Simulation summary

* Hf2Nb2Mn6GaAl (R3m, #160): r2SCAN largest atomic magnetic moment 3.10 μB, saturation magnetisation μ_0M_s 0.01 T, abs(P(EF)) 1 %
* Sc3ZrN (P63/mmc, #194): r2SCAN (remark: the magnetic order is undecided) largest atomic magnetic moment 0.36 μB, energy of the lowest non-ferromagnetic order relative to the ferromagnetic state -3 meV per magnetic atom
* Au2RuMoO6 (P3, #143): r2SCAN (remark: the magnetic order is undecided) largest atomic magnetic moment 1.32 μB, saturation magnetisation μ_0M_s 0.07 T, abs(P(EF)) 14 %, energy of the lowest non-ferromagnetic order relative to the ferromagnetic state -35 meV per magnetic atom
* Cr5Co3P4 (Pm): r2SCAN largest atomic magnetic moment 2.80 μB, saturation magnetisation μ_0M_s 0.00 T, abs(P(EF)) 0.00 %, energy of the lowest non-ferromagnetic order relative to the ferromagnetic state -155 meV per magnetic atom
* MoAl4C3 (P-1): r2SCAN (remark: the magnetic order is undecided) largest atomic magnetic moment 0.28 μB, saturation magnetisation μ_0M_s 0.02 T, abs(P(EF)) 7 %, energy of the lowest non-ferromagnetic order relative to the ferromagnetic state 0.0 meV per magnetic atom
* NiSn2Te3 (P-3m1, #164): r2SCAN+rVV10 largest atomic magnetic moment 1.05 μB, saturation magnetisation μ_0M_s 0.00 T, abs(P(EF)) 0.00 %, energy of the lowest non-ferromagnetic order relative to the ferromagnetic state -55 meV per magnetic atom
* Zn6Fe10S21 (P1): r2SCAN largest atomic magnetic moment 3.46 μB, saturation magnetisation μ_0M_s 0.00 T, energy of the lowest non-ferromagnetic order relative to the ferromagnetic state -465 meV per magnetic atom
* Co2NiPt (Ama2): r2SCAN largest atomic magnetic moment 2.13 μB, saturation magnetisation μ_0M_s 1.26 T, abs(P(EF)) 63 %, energy of the lowest non-ferromagnetic order relative to the ferromagnetic state 89 meV per magnetic atom
* Cu3NiO5 (C2/m, #12): r2SCAN+U (remark: the magnetic order is undecided) largest atomic magnetic moment 1.51 μB, saturation magnetisation μ_0M_s 0.00 T, abs(P(EF)) 100 %
* NbV3S8 (Cm, #8): r2SCAN largest atomic magnetic moment 1.23 μB, saturation magnetisation μ_0M_s 0.20 T
* Sm5Co7BH9 (P4/nmm): revTPSS (remark: 4f moments left out; the magnetic order is undecided) largest atomic magnetic moment 1.85 μB, saturation magnetisation μ_0M_s 0.45 T, abs(P(EF)) 39 %
* MnHfO3 (R-3, #148): r2SCANh largest atomic magnetic moment 4.22 μB, saturation magnetisation μ_0M_s 0.00 T, energy of the lowest non-ferromagnetic order relative to the ferromagnetic state -13 meV per magnetic atom
* MgMnGe (P4/nmm, #129): r2SCAN largest atomic magnetic moment 3.58 μB, saturation magnetisation μ_0M_s 0.00 T, abs(P(EF)) 0.00 %, energy of the lowest non-ferromagnetic order relative to the ferromagnetic state -145 meV per magnetic atom; vs experimental value: ordered moment = 3.3 μB (for Mn, give or take 0.1, if the moments lie in the basal plane, at 2 K, by neutron diffraction)
* NiBe2 (I4/mmm, #139): r2SCAN largest atomic magnetic moment 0.36 μB, saturation magnetisation μ_0M_s 0.16 T, abs(P(EF)) 14 %, energy of the lowest non-ferromagnetic order relative to the ferromagnetic state 5 meV per magnetic atom
* FePdSnGeS4 (P1, #1): r2SCAN+rVV10 largest atomic magnetic moment 3.12 μB, saturation magnetisation μ_0M_s 0.00 T, energy of the lowest non-ferromagnetic order relative to the ferromagnetic state -20 meV per magnetic atom
* Cu2TaO4 (P-1, #2): r2SCAN largest atomic magnetic moment 0.61 μB, saturation magnetisation μ_0M_s 0.00 T, energy of the lowest non-ferromagnetic order relative to the ferromagnetic state -18 meV per magnetic atom
* GdZrO4 (P1, #1): r2SCAN (remark: the magnetic order is undecided) largest atomic magnetic moment 6.86 μB, saturation magnetisation μ_0M_s 0.00 T, energy of the lowest non-ferromagnetic order relative to the ferromagnetic state -2 meV per magnetic atom
* ThTi6N2 (C2/m, #12): r2SCAN (remark: the magnetic order is undecided) largest atomic magnetic moment 0.12 μB, saturation magnetisation μ_0M_s 0.04 T, abs(P(EF)) 2 %, energy of the lowest non-ferromagnetic order relative to the ferromagnetic state 0.0 meV per magnetic atom
* Mn7SiO16 (Immm): r2SCAN+U (remark: the magnetic order is undecided) largest atomic magnetic moment 2.52 μB, saturation magnetisation μ_0M_s 0.16 T, energy of the lowest non-ferromagnetic order relative to the ferromagnetic state -28 meV per magnetic atom
* HfTi7 (Fm-3m, #225): r2SCAN largest atomic magnetic moment 0.46 μB, saturation magnetisation μ_0M_s 0.00 T, abs(P(EF)) 0.00 %, energy of the lowest non-ferromagnetic order relative to the ferromagnetic state -4 meV per magnetic atom
* Ba3RuO5 (Pnnm, #58): r2SCAN (remark: the magnetic order is undecided) largest atomic magnetic moment 1.08 μB, saturation magnetisation μ_0M_s 0.00 T, abs(P(EF)) 0.00 %, energy of the lowest non-ferromagnetic order relative to the ferromagnetic state -5 meV per magnetic atom
* Rb2PdCr2Te4 (Fmmm, #69): HSEsol largest atomic magnetic moment 3.61 μB, saturation magnetisation μ_0M_s 0.00 T
* MgTi2Au (P4/mmm, #123): r2SCAN (remark: the magnetic order is undecided) largest atomic magnetic moment 1.23 μB, saturation magnetisation μ_0M_s 0.19 T, abs(P(EF)) 16 %, energy of the lowest non-ferromagnetic order relative to the ferromagnetic state -3 meV per magnetic atom
* MgCrC2O6 (C2/m, #12): HSE06+D3 largest atomic magnetic moment 2.45 μB, saturation magnetisation μ_0M_s 0.00 T, energy of the lowest non-ferromagnetic order relative to the ferromagnetic state -5 meV per magnetic atom
* ZrTi3Mn3Fe3Si2 (P3m1, #156): r2SCAN largest atomic magnetic moment 2.30 μB, saturation magnetisation μ_0M_s 0.36 T, abs(P(EF)) 6 %
* Bi2RuO7 (C2/c, #15): r2SCAN+rVV10 largest atomic magnetic moment 0.35 μB, saturation magnetisation μ_0M_s 0.00 T
* Ta2Mn3Fe (Amm2, #38): r2SCAN largest atomic magnetic moment 2.37 μB, saturation magnetisation μ_0M_s 0.30 T, abs(P(EF)) 20 %, energy of the lowest non-ferromagnetic order relative to the ferromagnetic state -62 meV per magnetic atom
* Ba3SrO3 (P4/nmm, #129): r2SCAN largest atomic magnetic moment 0.06 μB, saturation magnetisation μ_0M_s 0.00 T, abs(P(EF)) 6 %, energy of the lowest non-ferromagnetic order relative to the ferromagnetic state 161 meV per magnetic atom
* Sc3FeCo2 (P4/mmm, #123): r2SCAN largest atomic magnetic moment 2.79 μB, energy of the lowest non-ferromagnetic order relative to the ferromagnetic state 5 meV per magnetic atom
* Co3WN5 (P3m1, #156): r2SCAN (remark: the magnetic order is undecided) largest atomic magnetic moment 2.39 μB, saturation magnetisation μ_0M_s 0.05 T, abs(P(EF)) 7 %
* CuNiCoFeO4 (P21/m): r2SCAN+U largest atomic magnetic moment 3.99 μB, saturation magnetisation μ_0M_s 0.28 T, energy of the lowest non-ferromagnetic order relative to the ferromagnetic state -59 meV per magnetic atom
* Ag2Cu(SO4)F2 (Cm, #8): r2SCAN (remark: the magnetic order is undecided) largest atomic magnetic moment 0.72 μB, saturation magnetisation μ_0M_s 0.09 T, energy of the lowest non-ferromagnetic order relative to the ferromagnetic state -4 meV per magnetic atom